First-principles data

C₄Cr₃Nb₃ (P-3m1), P = 5 GPa | GGA-PBEsol (remark: doubtful) | lattice constant a: 3.014 Å | lattice constant c: 14.04 Å | density: 7.254 g/cm³ | mean distance to the nearest neighbour: 2.048 Å
ordered Ga₀.₅Al₀.₅BN₂ (P3m1), -1.5% isotropic strain within the (0001) plane | GGA-PBEsol | electron effective mass: 0.77 m_e
Pt (Fm-3m), at 1.5 GPa | GFN1-xTB (tight binding) | volume: 17.2 Å³/atom [measured: Pt (Fm-3m) at ambient pressure: volume = 15.09 Å³/atom (diffraction)]
CHfOSr (R3m), -1.6% isotropic strain within the (0001) plane | r2SCAN+rVV10 | computed smallest direct gap: 1.031 eV
ordered Hf₀.₅Zr₀.₅VSi₂ (Pmm2) | MACE-MPA-0 (machine-learned potential) (remark: without LO-TO splitting) | highest zone-center phonon: 375 cm-1
LaNaO₆Zr₂ (P4/mmm), P = 16 GPa | GGA-PBE | lattice constant a: 3.982 Å | lattice constant c: 8.186 Å | density: 5.632 g/cm³ | mean distance to the nearest neighbour: 2.164 Å | shortest distance from La to its first shell of neighbours: 2.668 Å | longest distance from La to its first shell of neighbours: 2.816 Å
AlMn₂W (Fm-3m) | GGA-PBE | density: 10.40 g/cm³ | mean distance to the nearest neighbour: 2.552 Å | lattice constant a: 5.894 Å | mean distance from the W site to its 8 nearest neighbours: 2.552 Å
ordered Cd₀.₈Hg₀.₂Te (Imm2) | GGA-PBEsol (remark: without LO-TO splitting) | highest zone-center phonon: 154 cm-1
α-sodium aluminate (R-3m), uniaxially strained by +0.5% along [1-100] | PBE0@PBE | computed band gap: 7.15 eV
C₂N₃Nb₅ (Immm) | LDA | density of states within about 0.2 eV of the Fermi level: 0.414 states/eV per atom
β-gallium(II) sulfide, -0.75% isotropic strain within the (0001) plane | MACE-MPA-0+D3(BJ) (machine-learned potential) (remark: without LO-TO splitting) | highest zone-center phonon: 362 cm-1 [measured: unstrained GaS (layered hexagonal, P63/mmc): highest zone-centre phonon = 359 cm⁻¹ (Raman spectroscopy)]
BaCaTi2O6 (P4/mmm) | GGA-PBEsol | computed band gap: 1.84 eV